BaSi2O2N2 (Pbcn): calculated and measured properties

Volume: calculated: r2SCAN 13.27 Å³/atom; r2SCAN+rVV10 13.1 Å³/atom | experiment: 13.27 Å³/atom (diffraction)